Simulation summary

At the r²SCAN+rVV10 level, FeRuTiGe (F-43m) shows a direction-averaged hole mass m_h (harmonic mean) of 0.253 m₀ and a 50th-percentile optical transition energy of 2.684 eV. At the OFR2 level, nickel(III) oxide (Ia-3) shows a magnetic moment of 0.4 μ_B/atom. According to SevenNet-l3i5+D3(BJ) (machine-learned potential), ZnSn2MgO4 (Imm2) has a V/N of 17 Å^3/atom. According to TASK, LiLa2RuO6 (P21/c) has a maximum site-projected spin moment of 2.089 Bohr magnetons. Experimentally, it has an ordered moment of 2.2 μB (for Ru, give or take 0.2, by neutron diffraction). At the LDA level, CaIr2In2 (I4/mmm) (started as I4/mmm) (remark: doubtful: it includes the strain energy of another functional's geometry) shows a relative energy E_rel (reference: Fmmm structure) of 1.26 meV atom⁻¹. At the PBEsol level, HfZrO4 (P-4m2) (remark: doubtful) shows a direction-averaged hole mass m_h (harmonic mean) of 1.682 m₀. At the PBEsol level, Rh2MnGa (Fm-3m) shows a magnetic moment of 1.0 μ_B/atom. According to PBEsol, CdAuLaAs2 (P3m1) has a V/N of 23 Å^3/atom. At the MVS level, Np3Se4 (I-43d) shows a magnetic moment of 1.8 μ_B/atom. According to rev-vdW-DF2, InAgS (Ima2) (on the lattice of AgAuS) has an average DOS within approximately ±0.4 eV of the Fermi level of 0.329 states/eV per atom. At the r²SCAN+D3(BJ)-ATM level, C18H10Cl2O2S2 (P21/c) shows a m_e* of 1.67 m₀. According to vdW-DF-cx, yttrium hexaboride (Pm-3m) (-1% biaxial strain in the (110) plane) has an average DOS within approximately ±0.2 eV of the Fermi level of 0.121 states/eV per atom.